DFT results

According to r2SCAN meta-GGA, As3 Ga5 P2 (space group I-4m2) (in the In5P2As3 lattice) (remark: without LO-TO splitting) has a highest optical phonon frequency at Γ of 280 1/cm.

According to r2SCAN-L, Ge2 Ta1 V2 Zr1 (space group P4mm) has an average DOS within approximately ±0.2 eV of the Fermi level of 0.415 states/eV per atom.

At the HSE06 hybrid DFT level, B2 Hf1 Zr1 (space group Amm2) shows an average volume per atom of 13.2 Å³ per atom.

At the DFT (PBEsol) level, B1 Ga2 Sb3 (space group P3m1) shows a K0 of 62 GPa.

According to DFT (PBEsol), Al1 In1 O3 (space group R-3) has a K0 of 198 GPa.

At the HSE06@PBE level, CuAu-ordered GaAlN2 (space group P-4m2) (at 12 gigapascals) shows a calculated minimum vertical band gap of 4.667 eV.

According to r2SCAN+rVV10, Ag2 Hg1 Si1 Te4 (space group I-42m) has a calculated band-gap energy of 0.22 eV.

At the rev-vdW-DF2 level, Ca2 In1 La1 N1 (space group P4/mmm) shows an average volume per atom of 25.0 Å³ per atom.

According to PET-OMAD-S+D3(BJ) (machine-learned potential), Ag1 Mg1 Rb1 Te2 (space group I-4m2) has a polycrystalline shear modulus in the Voigt-Reuss-Hill approximation of 15.04 GPa, a Young's modulus (Voigt–Reuss–Hill average) of 38.58 GPa, a C11 of 59.35 GPa, a C12 of 13.44 GPa, a C13 of 18.15 GPa and a C33 of 48.15 GPa.

According to DFT-LDA, Cr1 N1 Zr2 (space group P-3m1) has an average DOS within approximately ±0.4 eV of the Fermi level of 0.766 states/eV per atom and a maximum atom-resolved spin moment of 2.014 μ_B.

At the r2SCAN meta-GGA level, Ca1 In2 O6 Sn1 (space group R3) (+0.75% (10-10) biaxial strain) shows a lattice parameter c of 14.85 Å, a volumetric mass density of 6.129 g/cm3, a mean nearest-neighbor separation of 2.114 Å, a shortest In–neighbor distance in the first coordination shell of 2.111 Å, a maximum distance from In to its first-shell neighbors of 2.296 Å and a strain along the (10-10) plane normal of -0.667 %.

At the r2SCAN+D3(BJ) level, F1 In1 Se1 (space group C2/m) shows a conduction-band effective mass of 0.25 m₀.

At the DFT (PBEsol) level, cubic BaF2 (space group Fm-3m) (+1.6% biaxial strain in the (110) plane) shows a strain energy per atom of 2.953 meV atom⁻¹ and an average in-plane stress (σxx + σyy)/2 (tensile > 0) of 1.517 GPa.

At the r2SCAN meta-GGA level, Hf1 N2 Ti1 (space group P-3m1) shows an average DOS within approximately ±0.2 eV of the Fermi level of 0.320 states/eV per atom.

At the r2SCAN meta-GGA level, Cr1 Ti2 (space group Cmcm) (at 8 gigapascals) shows a maximum distance from Ti to its first-shell neighbors of 3.024 Å and a volume change of -5.143 %.

At the MACE-MPA-0 (machine-learned potential) level, Ta2Ti3CN4 (space group P3m1) shows a polycrystalline shear modulus in the Voigt-Reuss-Hill approximation of 88.20 GPa, a Young's modulus (Voigt–Reuss–Hill average) of 241.8 GPa, a C11 of 567.3 GPa, a C12 of 216.7 GPa, a C13 of 144.8 GPa and a C33 of 653.1 GPa.

According to DFT (PBEsol), Ge1 Rh1 V1 (space group F-43m) has a conduction-band effective mass of 0.32 m₀.

According to DFT (PBEsol), Zr8AsP3 (space group I4mm) has an average DOS within approximately ±0.4 eV of the Fermi level of 0.587 states/eV per atom, a polycrystalline shear modulus in the Voigt-Reuss-Hill approximation of 64.76 GPa, a Young's modulus (Voigt–Reuss–Hill average) of 168.8 GPa, a highest phonon frequency at q = 0 for the cell used in the calculation of 329.0 1/cm, an enthalpy of mixing ΔH_mix from the P4/nmm end members Zr2As and Zr2P of 3.930 meV atom⁻¹ and a ν_VRH of 0.303.

At the r2SCAN meta-GGA level, Ni1 Pd2 Ta1 (space group P4/mmm) (-1.2% (001) biaxial strain) shows a unit-cell parameter a of 3.784 Å, a lattice parameter c of 3.950 Å, a volumetric mass density of 13.28 g/cm3, a mean nearest-neighbor separation of 2.676 Å, a shortest Ta–neighbor distance in the first coordination shell of 2.676 Å and a maximum distance from Ta to its first-shell neighbors of 2.735 Å.

At the r2SCAN meta-GGA level, Ga1 In1 S2 Se1 Te1 Zn1 (space group P1) shows a conduction-band effective mass of 0.19 m₀.

According to r2SCAN meta-GGA, Au1 Ba1 Ga1 Zn2 (space group Imm2) (at 2 gigapascals) (remark: without LO-TO splitting) has a highest optical phonon frequency at Γ of 180 1/cm.

According to PET-OMat-S (machine-learned potential), Ag1 Cu1 In1 Sc1 (space group F-43m) (remark: without LO-TO splitting) has a highest optical phonon frequency at Γ of 200 1/cm.

According to r2SCAN+D3(BJ), TeS2 (tellurium disulfide) (space group R-3m) has a calculated band-gap energy of 0.47 eV.

According to DFT-LDA, Ga1 Mg1 O1 P1 (space group Pca21) has a hole conductivity effective mass (directional harmonic mean) of 2.665 m₀.

According to DFT-LDA, Fe1 Ru1 Sn1 Zr1 (space group F-43m) (uniaxial strain ∥ [110]: +2.4%) has an average DOS within approximately ±0.2 eV of the Fermi level of 0.174 states/eV per atom, a mean Fermi velocity ⟨vF⟩ of 2.150 10⁵ m/s, a strain energy per atom of 7.054 meV atom⁻¹ and a uniaxial stress (tension positive) of 6.160 GPa.

At the HSE06+D3(BJ) level, W3MoO8 (space group Pmm2) shows an E_f of -1.83 eV per atom.

At the DFT (PBEsol) level, Mg2Ni3Si Laves phase shows an average volume per atom of 12.9 Å³ per atom.

According to DFT (PBEsol), stannite Cu2HgGeTe4 (remark: without LO-TO splitting) has a highest optical phonon frequency at Γ of 220 1/cm.

According to DFT (PBEsol), Au1 Ba2 P1 (space group Fm-3m) has an E_f of -0.89 eV per atom.

According to MGGAC, FrMnBr2Cl (space group Cmcm) (remark: not the ground state) has a conduction-band effective mass of 1.73 m₀.

At the SevenNet-l3i5 (machine-learned potential) level, Au2 La1 Zn3 (space group P6/mmm) shows a polycrystalline shear modulus in the Voigt-Reuss-Hill approximation of 22.36 GPa, a Young's modulus (Voigt–Reuss–Hill average) of 61.93 GPa, a C11 of 116.7 GPa, a C12 of 74.48 GPa, a C13 of 73.94 GPa and a C33 of 131.8 GPa.

According to DFT (PBEsol), Sc2O3 (space group C2/m) (remark: without LO-TO splitting) has a highest optical phonon frequency at Γ of 665 1/cm. Experimentally, Sc2O3 (Ia-3) has a highest zone-centre phonon of 669 cm⁻¹ (powder, Raman).